optB88-vdW gives C4Cl3CoO4Ge in R3 (at 1.5 GPa) (remark: doubtful) a hole effective mass mh* harmonically averaged over directions of 5.506 m_0.
GGA-PBEsol gives CoGeLa in P4/nmm, no. 129 (biaxial ε∥ = -1.5%, (001) plane) a strain perpendicular to the (001) plane of 1.880 %.
GGA-PBEsol predicts that FeGa₅Ru₄ in P4/mmm, no. 123 has a mean atomic volume of 13.1 Å3/atom.
MACE-MPA-0 (machine-learned potential) predicts that NiSi₃TaTi in Amm2, no. 38 has a bulk modulus K of 168 GPa.
HISS gives Al₂C₂CrTa₃ in P3m1, no. 156 (remark: without LO-TO splitting) an ω_max(Γ) of 722 cm^-1.
LDA (VWN) predicts that NiW in Pm3̄m, no. 221 (in the NiMn lattice) has a calculated E_gap of 0.00 eV.
r2SCAN+rVV10 predicts that Fe₂Pd₇Pt₃ in C2/m, no. 12 (in the Fe₂Pt₃Ni₇ lattice) has a net spin moment of 0.78 μB per atom.
LAK predicts that BiMgZr in P4/nmm, no. 129 has a ΔHf of -0.30 eV/atom.
r²SCAN predicts that cubic FeLaO₃ in Pm3̄m, no. 221 has a density of states within about 0.2 eV of the Fermi energy of 0.300 states/eV per atom, a spin polarization P close to the Fermi level of -34.38 % and a maximum local spin moment of 3.720 μB. Experiment gives FeLaO3 (orthorhombic perovskite, Pnma) an ordered moment of 4.6 μB (for Fe).
HSE06+D3 predicts that C2H5N3S3 in Cc has a mean radius of the first coordination shell around the sulfur site of 1.555 Å.
GGA-PBEsol gives Be₃N₂ in P6₃/mmc, no. 194 (biaxial ε∥ = -1.5%, (0001) plane) a mean atomic volume of 6.7 Å3/atom. In experiments on unstrained Be3N2 (Ia-3), the volume is 6.75 Å³/atom (diffraction).
GGA-PBEsol predicts that Ag₂Ga₂S₅Zn in Cm, no. 8 (-1.5% equibiaxial strain in (001), other strain components zero) has an average electron effective mass of 0.14 m_0.